Calculated properties

Formula & Space group & Case & Theory & Remark & Result & lab value \\
\hline
orthorhombic CaSO & Imm2, No. 44 & - & MACE-MPA-0 (machine-learned potential) & doubtful: it relaxed to a cell whose proportions differ from the given one's by over 8%; without LO-TO splitting & maximum zone-center phonon frequency (no LO-TO splitting) 688 1/cm & - \\
orthorhombic HgCd$_{2}$SSe$_{2}$ & Imm2, No. 44 & - & r2SCAN meta-GGA & - & compression modulus 54 GPa & - \\
UH2O4 & Cmce & +3% biaxial strain in the (100) plane & PBEsol+U+SOC & - & direction-averaged hole mass m$_{h}$ (harmonic mean) 1.343 m_0; E$_{strained}$ − E$_{unstrained}$ 6.090 meV per atom; average in-plane normal stress (+ tensile, − compressive) 2.726 GPa & - \\
tetragonal cadmium diarsenide & I4$_{1}$22, No. 98 & -0.8% biaxial strain in the (100) plane & HSE06 hybrid DFT & - & unit cell dimension c 4.664 Å; calculated density 5.735 g cm⁻³; average nearest-neighbour interatomic distance 2.525 Å; shortest As–X distance (X in the first shell) 2.430 Å; longest As–neighbour distance in the first coordination sphere 2.722 Å; lattice strain perpendicular to the (100) planes 1.099 % & unstrained CdAs2 (I4122): a = 7.954, c = 4.678 Å; unstrained CdAs2 (tetragonal, I4122): density = 5.88 g/cm³ \\
orthorhombic SrCaZnP$_{2}$ & Cmc2$_{1}$, No. 36 & -2% biaxial strain in the (001) plane & r2SCAN meta-GGA & - & calculated lowest direct bandgap 1.426 eV & - \\
Co3Cu3Al2 & Amm2 & +1.5% biaxial strain in the (001) plane & DFT-LDA & - & total magnetic moment per atom 0.3 μ_B/atom & - \\
tetragonal Pt$_{2}$Ag & I4/mmm, No. 139 & - & MN12-L & - & electronic DOS in a window of about ±0.4 eV centered on the Fermi energy 0.970 states/eV per atom & - \\
Na2Ga2SeTe3 & Fmm2 & - & LAK & doubtful: it includes the strain energy of another functional's geometry & formation energy -0.7 eV atom⁻¹ & - \\